Simulation summary

compound & symmetry & case & method & result & observed \\
\hline
GaAlNP & Pmc2$_{1}$ & - & DFT-PBEsol & Debye characteristic temperature from elastic data 551.3 K & - \\
Sb$_{2}$SnSe$_{5}$ & P1 & - & rVV10 & a-axis lattice constant 6.419 angstrom; b-axis length 6.901 angstrom; lattice parameter c 7.107 angstrom; D$_{calc}$ 4.724 g/cm³; ⟨d$_{NN}$⟩ 2.622 angstrom & - \\
R-Nb2O5 & C2/m & -2% uniaxial strain along [001] & PET-OMat-S (machine-learned potential) & mean atomic volume 14 Å3/atom & unstrained Nb2O5 (C2/m): volume = 14.64 Å³/atom (diffraction) \\
BiTe & Fm-3m & - & TM & density of states within about 0.2 eV of the Fermi energy 0.814 states/eV per atom; avg. Fermi velocity v$_{F}$ 11.62 10⁵ m/s & - \\
pyrite-type ZnO$_{2}$ & - & +0.5% (110) biaxial strain & r2SCAN+D4 & energy relative to the unstrained structure 0.414 meV atom⁻¹; average of the two in-plane principal stresses (tension taken as positive) 1.381 GPa & - \\
InGa$_{2}$P$_{2}$Sb & Imm2 & -0.75% axial strain in the [010] direction & hybrid DFT (HSE06) & mean atomic volume 25 Å3/atom & - \\
NaScPb2O6 & R3 & +1% biaxial strain in the (10-10) plane & MACE-MPA-0 (machine-learned potential) & mean atomic volume 14 Å3/atom & - \\
Cd2GeSiAs4 & I-4 & at 6 GPa & PET-OMAD-S (machine-learned potential) & mean atomic volume 22 Å3/atom & - \\
ordered Ba$_{0.125}$Sr$_{0.875}$Sn$_{2}$ & Pm & - & hybrid DFT (HSE06) & enthalpy of mixing ΔH$_{mix}$ from the Pnma end members BaSn$_{2}$ and SrSn$_{2}$ 8.573 meV atom⁻¹ & - \\
Cd4Zn3S6Se & R3m & - & SevenNet-l3i5 (machine-learned potential) & Hill shear modulus 17.32 GPa; VRH Young's modulus 47.17 GPa; elastic stiffness constant C$_{11}$ 81.06 GPa; elastic stiffness constant C$_{12}$ 42.76 GPa; elastic stiffness constant C$_{13}$ 40.44 GPa; elastic stiffness constant C$_{33}$ 105.5 GPa & - \\
CsRbCa$_{2}$As$_{2}$ & P4mm & - & hybrid DFT (HSE06) & mean atomic volume 36 Å3/atom & - \\
Hf$_{2}$MoN & Immm & - & SevenNet-l3i5 (machine-learned potential) & minimum optical phonon frequency ω$_{min}$ at the Γ point (imaginary modes negative) 114.6 cm-1 & - \\
ScBiS$_{3}$ & R3c & ε = +1.6% along [1-100], all other strain components zero & mTASK & calculated direct gap E$_{g}$,dir 2.732 eV & - \\
InGa$_{4}$N$_{3}$As$_{2}$ & R3m & - & PET-OMAD-S (machine-learned potential) & mean atomic volume 16 Å3/atom & - \\
SrRhAl$_{4}$Si$_{2}$ & P4/mmm & - & hybrid DFT (HSE06) & density of states within about 0.2 eV of the Fermi energy 0.175 states/eV per atom & - \\
PtRhB$_{2}$ & I-4m2 & under an applied pressure of 4.5 GPa & HISS+SOC & calculated energy gap 0.0 eV & - \\
SrCa2NAs & P4/mmm & - & DFT (r2SCAN) & average electron effective mass 0.21 mₑ & - \\
RbGaH$_{4}$ & F-43m & +1% (111) biaxial strain & DFT-PBEsol & static k value 6 & - \\
MoAs$_{2}$ & P-6m2 & same cell size and shape as CrAs$_{2}$ & BEEF-vdW & density of states within about 0.2 eV of the Fermi energy 0.113 states/eV per atom & - \\
Co$_{3}$PtN & Pm-3m & +1% (001) biaxial strain & DFT (r2SCAN) & total magnetic moment per atom 1.1 Bohr magnetons per atom & - \\
FrNbN2 & Fd-3m & - & hybrid DFT (HSE06) & E$_{form}$ -0.8 eV/atom & - \\
Na$_{2}$Ag$_{2}$Al & Immm & - & PET-OMAD-S (machine-learned potential) & B$_{0}$ 33 GPa & - \\
InSbS$_{3}$ & Pmn2$_{1}$ & - & rVV10 & calculated direct gap E$_{g}$,dir 0.837 eV & - \\
Sc2CrN3 & I4/mmm & on the lattice of Sc2TiN3 & DFT (r2SCAN) & ⟨d$_{NN}$⟩ 2.134 angstrom; mean Cr-site bond distance (CN = 6) 2.178 angstrom & - \\